First-principles data

Compound; Symmetry; Theory; Remark; Result; measured
orthorhombic manganese iron boride MnFe2B4; No. 71; PBEsol; the magnetic order is undecided; "site magnetic moment (max.) 1.30 Bohr magnetons; net magnetization 0.12 T; abs(P(EF)) 57 %; energy by which FM order is favored over the best competing order -25 meV per magnetic atom"; -
orthorhombic manganese cobalt phosphide MnCoP2; No. 26; r²SCAN; the magnetic order is undecided; "site magnetic moment (max.) 1.81 Bohr magnetons; net magnetization 0.00 T; abs(P(EF)) 0.00 %; energy by which FM order is favored over the best competing order -5.2 meV per magnetic atom"; -
monoclinic Fe3Pd4 intermetallic; No. 12; r²SCAN; -; "site magnetic moment (max.) 3.29 Bohr magnetons; net magnetization 1.26 T; abs(P(EF)) 55 %; energy by which FM order is favored over the best competing order 20 meV per magnetic atom"; -
triclinic copper magnesium vanadium oxide Cu3MgV4O14; No. 1; r2SCAN+U+rVV10; the magnetic order is undecided; "site magnetic moment (max.) 0.73 Bohr magnetons; net magnetization 0.04 T; energy by which FM order is favored over the best competing order -5 meV per magnetic atom"; -
langasite-type Pb3Mn3TeO14P2; -; r²SCAN; the magnetic order is undecided; "site magnetic moment (max.) 4.00 Bohr magnetons; net magnetization 0.17 T; energy by which FM order is favored over the best competing order -6 meV per magnetic atom"; -
RuO2; P42/mnm; r²SCAN; -; "site magnetic moment (max.) 0.75 Bohr magnetons; net magnetization 0.00 T; abs(P(EF)) 0.00 %; energy by which FM order is favored over the best competing order -30.5 meV per magnetic atom"; -
trigonal cerium aluminum silicide CeAl2Si2; No. 164; r²SCAN; the magnetic order is undecided; "site magnetic moment (max.) 1.00 Bohr magnetons; net magnetization 0.13 T; abs(P(EF)) 32 %"; -
NiCo2S4; C2/m; r²SCAN; -; "site magnetic moment (max.) 1.11 Bohr magnetons; net magnetization 0.00 T; abs(P(EF)) 0.00 %; energy by which FM order is favored over the best competing order -78 meV per magnetic atom"; -
Ni2Ta8O15; C2/c; r²SCAN; -; "site magnetic moment (max.) 0.21 Bohr magnetons; net magnetization 0.00 T"; -
orthorhombic aluminum vanadium oxide Al2VO5; No. 63; HSE06; the magnetic order is undecided; "site magnetic moment (max.) 0.77 Bohr magnetons; net magnetization 0.15 T; energy by which FM order is favored over the best competing order 0.0 meV per magnetic atom"; -
trigonal MnSb2O6; No. 150; r2SCAN+U; the magnetic order is undecided; "site magnetic moment (max.) 4.23 Bohr magnetons; net magnetization 0.18 T; energy by which FM order is favored over the best competing order -4 meV per magnetic atom"; ordered moment = 4.12 μB (for Mn, 6 K, neutron powder diffraction), saturation moment per atom = 0.5444 μB (trigonal chiral layered, powder, in a saturating field, 2.4 K, pulsed-field magnetisation)
rhombohedral titanium vanadium oxide TiVO3; No. 148; r²SCAN; -; "site magnetic moment (max.) 1.86 Bohr magnetons; net magnetization 0.00 T; energy by which FM order is favored over the best competing order -286 meV per magnetic atom"; -
orthorhombic lanthanum cobalt rhodium boride La2Co2Rh3B4; No. 69; r²SCAN; the magnetic order is undecided; "site magnetic moment (max.) 0.24 Bohr magnetons; net magnetization 0.00 T; abs(P(EF)) 0.00 %; energy by which FM order is favored over the best competing order -2 meV per magnetic atom"; -
GdCu3Fe4O12; Im-3; r2SCAN+U; -; "site magnetic moment (max.) 6.93 Bohr magnetons; net magnetization 0.00 T; energy by which FM order is favored over the best competing order -161 meV per magnetic atom"; -
VAu2; Immm; r²SCAN; -; "site magnetic moment (max.) 2.22 Bohr magnetons; net magnetization 0.00 T; abs(P(EF)) 0.00 %; energy by which FM order is favored over the best competing order -125 meV per magnetic atom"; -
triclinic Cu5Li2Si4O14; No. 2; r2SCAN+U; -; "site magnetic moment (max.) 0.73 Bohr magnetons; net magnetization 0.00 T; energy by which FM order is favored over the best competing order -6 meV per magnetic atom"; -